DFT results

Formula; Symmetry; System; experiment; Theory; Remark; Result
Cd3ZnTe2Se2; P1; -; -; Stillinger-Weber (force field); -; cell volume per atom 29.3 A^3/atom
BaSrCeFeO6; F-43m; -; -; PBEsol+SOC; -; net spin moment 0.20 μB per atom
PdZn; Pmmn; -; PdZn (P4/mmm): volume = 14.06 Å³/atom (diffraction); vdW-DF-cx; -; cell volume per atom 14.0 A^3/atom
LaCuOSe; P4/nmm; -; -; SCAN+rVV10; -; me* 0.54 m_e
Ti5In; Cmmm; -; -; r2SCAN meta-GGA; -; cell volume per atom 17.9 A^3/atom
K3SbO4; Imm2; -; -; PBEsol+D3; -; me* 0.49 m_e
Cu2TiN2; P-3m1; -; -; HSE06 hybrid DFT; -; "C33 197.1 GPa; C44 83.97 GPa; Poisson's ratio (Voigt–Reuss–Hill average) 0.271; polycrystalline longitudinal elastic wave velocity vl 6.740 km/s; isotropic aggregate VS 3.776 km/s; Debye temperature (elastic) 577.4 K"
Ca2N2Br; C2/c; biaxial ε∥ = -1%, (010) plane; -; DFT-LDA; doubtful: the average over energy may be far from the value at the Fermi level itself, and can even change the other way; electronic density of states near the Fermi level (within about 0.2 eV) 0.411 states/eV per atom
Co3Cu5; Pmm2; -; -; EAM (force field); without LO-TO splitting; highest phonon wavenumber at q = 0 (without LO–TO splitting) 286 cm⁻¹
TiWCo9Cu; R3m; -0.75% uniaxial deformation along [1-100]; -; GGA-PBEsol; -; net spin moment 0.75 μB per atom
MoAg; R-3m; -; -; r2SCAN meta-GGA; -; E_form 0.56 eV/atom
HgPb4Se5; R-3m; -; -; GFN1-xTB (tight binding); -; minimum optical phonon frequency ω_min at the Γ point (imaginary modes negative) 41.27 cm⁻¹
Pb2Hf2ZrO8; C2/m; at 15 gigapascals; -; r2SCAN meta-GGA; -; "E_onset (α = 10 μm⁻¹) 4.191 eV; reflectivity at 589 nm 15.28 %; index of refraction at 589 nm 2.284; optical extinction coefficient at a wavelength of 589 nm 0.000; index of refraction at 193 nm 2.705; optical extinction coefficient at a wavelength of 193 nm 1.162"
AsCu3; Pm-3m; -; -; HSE06 hybrid DFT; -; electronic density of states near the Fermi level (within about 0.2 eV) 0.221 states/eV per atom
Al4SiC4; P63mc; +2% uniaxial deformation along [0001]; unstrained Al4SiC4 (hexagonal, P63mc): band gap = 2.4 eV (single crystal, UV-Vis-NIR transmittance); HSE06 hybrid DFT; -; calculated band gap Eg 1.90 eV
Ti2V2C3; C2/m; biaxial ε∥ = -0.75%, (001) plane; -; GGA-PBEsol; -; cell volume per atom 10.4 A^3/atom